DFT results

ReVSTe3 [P3m1], at 1 GPa; r2SCAN+D3(BJ); unit-cell edge length a: 3.454 Å; length of lattice vector c: 12.84 Å; volumetric mass density: 8.159 g/cm^3; average nearest-neighbor distance: 2.575 Å; shortest bond length from V to its first coordination sphere: 2.363 Å; distance from vanadium to the furthest atom in its first coordination sphere: 2.363 Å
Sn2RbCsCl6 [P4/mmm]; PBEsol; unit-cell edge length a: 5.495 Å; length of lattice vector c: 11.00 Å; volumetric mass density: 3.342 g/cm^3; average nearest-neighbor distance: 2.970 Å; shortest bond length from Rb to its first coordination sphere: 3.853 Å; distance from rubidium to the furthest atom in its first coordination sphere: 3.885 Å
Pt3Ta [Pmmn], (001)-plane biaxial strain: -3%; r2SCAN; unit-cell edge length a: 4.452 Å; lattice constant b: 5.404 Å; length of lattice vector c: 5.045 Å; volumetric mass density: 20.96 g/cm^3; average nearest-neighbor distance: 2.698 Å; shortest bond length from Pt to its first coordination sphere: 2.694 Å [experiment: Pt3Ta (Pmmn): a = 4.56, b = 5.538, c = 4.874 Å (diffraction, on the paper's own axes)]
Zr2Hf3N5 [C2/m]; PBE; unit-cell edge length a: 10.19 Å; lattice constant b: 4.560 Å; length of lattice vector c: 7.203 Å; volumetric mass density: 11.04 g/cm^3; average nearest-neighbor distance: 2.256 Å; β (conventional cell): 134.9 deg
L10 NiFe [P4/mmm], +0.8% uniaxial strain along [001]; PBEsol; unit-cell edge length a: 2.460 Å; length of lattice vector c: 3.562 Å; volumetric mass density: 8.823 g/cm^3; average nearest-neighbor distance: 2.460 Å; shortest bond length from Fe to its first coordination sphere: 2.460 Å; distance from iron to the furthest atom in its first coordination sphere: 2.490 Å [experiment: unstrained NiFe (tetrataenite, P4/mmm): density = 8.275 g/cm³ (calculated from cell); unstrained NiFe (tetrataenite, tetraauricupride type, P4/mmm): a = 2.533, c = 3.582 Å (primitive tetragonal cell, Z=1)]
SnZnCdO4 [Imma], [100] axis strained uniaxially by -1.5%; PBEsol; unit-cell edge length a: 6.078 Å; lattice constant b: 6.427 Å; length of lattice vector c: 9.133 Å; volumetric mass density: 6.712 g/cm^3; average nearest-neighbor distance: 2.051 Å; shortest bond length from Zn to its first coordination sphere: 1.975 Å
SnZn3 [I4/mmm]; r2SCAN; unit-cell edge length a: 4.126 Å; length of lattice vector c: 8.301 Å; volumetric mass density: 7.401 g/cm^3; average nearest-neighbor distance: 2.917 Å
CoMnLi2P2 [P-4m2], (001)-plane biaxial strain: +0.5%; PBE; unit-cell edge length a: 3.723 Å; length of lattice vector c: 5.864 Å; volumetric mass density: 3.875 g/cm^3; average nearest-neighbor distance: 2.355 Å; shortest bond length from Li to its first coordination sphere: 2.612 Å; distance from lithium to the furthest atom in its first coordination sphere: 2.756 Å
BaSrRu2O6 [Amm2], +1.5% biaxial strain in the (100) plane; PBE; unit-cell edge length a: 7.477 Å; lattice constant b: 3.331 Å; length of lattice vector c: 10.66 Å; volumetric mass density: 6.543 g/cm^3; average nearest-neighbor distance: 2.139 Å; shortest bond length from O to its first coordination sphere: 1.942 Å
Co3Cr4LiO12 [Im-3]; PBE+U; unit-cell edge length a: 7.345 Å
MnLu2Sr2O6 [Cmce]; PBE+U; unit-cell edge length a: 5.263 Å; lattice constant b: 22.20 Å; length of lattice vector c: 5.925 Å
Ti2CN [R-3m]; PBEsol; unit-cell edge length a: 3.004 Å; length of lattice vector c: 14.74 Å; volumetric mass density: 5.266 g/cm^3; average nearest-neighbor distance: 2.123 Å
lithium formate monohydrate (LiCH3O3), at 1 GPa; r2SCAN+D3(BJ); unit-cell edge length a: 9.835 Å; length of lattice vector c: 4.747 Å; volumetric mass density: 1.646 g/cm^3; average nearest-neighbor distance: 1.195 Å; shortest bond length from O to its first coordination sphere: 0.981 Å; distance from oxygen to the furthest atom in its first coordination sphere: 1.258 Å [experiment: LiCH3O3 (Pna21): a = 9.974, b = 6.41, c = 4.833 Å (single crystal, 110 K, high-resolution single-crystal X-ray diffraction, on the paper's own axes)]
Co17FeNd2Si8 [Fmmm]; PBE; unit-cell edge length a: 10.93 Å; lattice constant b: 10.95 Å; length of lattice vector c: 11.45 Å
Ga3P2As [P3m1]; PBEsol; unit-cell edge length a: 3.897 Å; length of lattice vector c: 9.547 Å; volumetric mass density: 4.577 g/cm^3; average nearest-neighbor distance: 2.368 Å
Ti2HfN3 [C2/m], chemically ordered, Immm; PBE; unit-cell edge length a: 5.343 Å; lattice constant b: 9.256 Å; length of lattice vector c: 3.088 Å; volumetric mass density: 8.427 g/cm^3; average nearest-neighbor distance: 2.148 Å
AgMo7 [C2/m]; PBEsol; unit-cell edge length a: 5.429 Å; lattice constant b: 8.850 Å; length of lattice vector c: 5.450 Å; volumetric mass density: 10.46 g/cm^3; average nearest-neighbor distance: 2.667 Å; β (conventional cell): 109.1 deg
Co7Mo3Nb3 [R3m], [0001] axis strained uniaxially by +2%; LDA; unit-cell edge length a: 4.687 Å; length of lattice vector c: 25.72 Å; volumetric mass density: 9.967 g/cm^3; average nearest-neighbor distance: 2.456 Å; shortest bond length from Mo to its first coordination sphere: 2.453 Å; distance from molybdenum to the furthest atom in its first coordination sphere: 2.993 Å
SnSi4C5 [P3m1], [0001] axis strained uniaxially by -1%; PBEsol; unit-cell edge length a: 3.179 Å; length of lattice vector c: 12.94 Å; volumetric mass density: 4.270 g/cm^3; average nearest-neighbor distance: 1.893 Å; shortest bond length from C to its first coordination sphere: 1.835 Å; distance from carbon to the furthest atom in its first coordination sphere: 2.045 Å
SnGeO4 [Pmn21], +0.5% uniaxial strain along [100]; PBE; unit-cell edge length a: 3.098 Å; lattice constant b: 9.314 Å; length of lattice vector c: 4.622 Å; volumetric mass density: 6.358 g/cm^3; average nearest-neighbor distance: 1.963 Å; shortest bond length from Sn to its first coordination sphere: 2.041 Å
Gd6PtAg12Al4 [Im-3m]; PBE+U; unit-cell edge length a: 9.939 Å
Ru2NbTa [P4/mmm]; PBEsol; unit-cell edge length a: 4.284 Å; length of lattice vector c: 3.372 Å; volumetric mass density: 12.77 g/cm^3; average nearest-neighbor distance: 2.726 Å
In3AlSc2N6 [P1], at 2.5 GPa; PBE; unit-cell edge length a: 5.986 Å; lattice constant b: 5.995 Å; length of lattice vector c: 6.484 Å; volumetric mass density: 5.280 g/cm^3; average nearest-neighbor distance: 2.025 Å; shortest bond length from In to its first coordination sphere: 2.130 Å
WNbS4 [P-6m2]; rev-vdW-DF2; unit-cell edge length a: 3.244 Å; length of lattice vector c: 12.23 Å; volumetric mass density: 6.035 g/cm^3; average nearest-neighbor distance: 2.445 Å; shortest bond length from W to its first coordination sphere: 2.431 Å; distance from tungsten to the furthest atom in its first coordination sphere: 2.431 Å
InSc3O6 [Cm]; PBE; unit-cell edge length a: 13.28 Å; lattice constant b: 3.329 Å; length of lattice vector c: 6.378 Å; volumetric mass density: 4.205 g/cm^3; average nearest-neighbor distance: 2.026 Å; β (conventional cell): 104.5 deg
NaMnO2 (sodium manganese dioxide) [P-1], (001)-plane biaxial strain: -3%; PBEsol; unit-cell edge length a: 2.746 Å; lattice constant b: 3.082 Å; length of lattice vector c: 5.593 Å; volumetric mass density: 4.463 g/cm^3; average nearest-neighbor distance: 1.997 Å; shortest bond length from Na to its first coordination sphere: 2.315 Å [experiment: unstrained NaMnO2 (β, Pmmn): density = 4.2 g/cm³]
SnTi2Pb3O9 [P4/mmm], at 3 GPa; r2SCAN; unit-cell edge length a: 3.974 Å; length of lattice vector c: 11.87 Å; volumetric mass density: 8.680 g/cm^3; average nearest-neighbor distance: 2.123 Å
Bi3SbS3Te3 [R3m], [1-100] axis strained uniaxially by +2%; PBE+D3(BJ); unit-cell edge length a: 4.218 Å; length of lattice vector c: 56.98 Å; volumetric mass density: 7.058 g/cm^3; average nearest-neighbor distance: 2.900 Å; shortest bond length from Bi to its first coordination sphere: 2.750 Å; distance from bismuth to the furthest atom in its first coordination sphere: 3.220 Å
GeBiSbTe4 [R3m], (0001)-plane biaxial strain: -1%; rev-vdW-DF2; unit-cell edge length a: 4.271 Å; length of lattice vector c: 42.02 Å; volumetric mass density: 6.856 g/cm^3; average nearest-neighbor distance: 3.000 Å; shortest bond length from Sb to its first coordination sphere: 3.024 Å; distance from antimony to the furthest atom in its first coordination sphere: 3.156 Å
Ga3InTeSe3 [P3m1], [11-20] axis strained uniaxially by +2%; PBE+D3(BJ); unit-cell edge length a: 3.904 Å; length of lattice vector c: 16.32 Å; volumetric mass density: 5.241 g/cm^3; average nearest-neighbor distance: 2.544 Å; shortest bond length from In to its first coordination sphere: 2.615 Å; distance from indium to the furthest atom in its first coordination sphere: 2.788 Å
Sm4EuBa2O9 [R3]; PBE+U; unit-cell edge length a: 6.187 Å; length of lattice vector c: 26.19 Å
Ga3InSe3S [P3m1], [0001] axis strained uniaxially by +1%; PBE+D3(BJ); unit-cell edge length a: 3.790 Å; length of lattice vector c: 16.21 Å; volumetric mass density: 4.882 g/cm^3; average nearest-neighbor distance: 2.483 Å; shortest bond length from Ga to its first coordination sphere: 2.448 Å; distance from gallium to the furthest atom in its first coordination sphere: 2.628 Å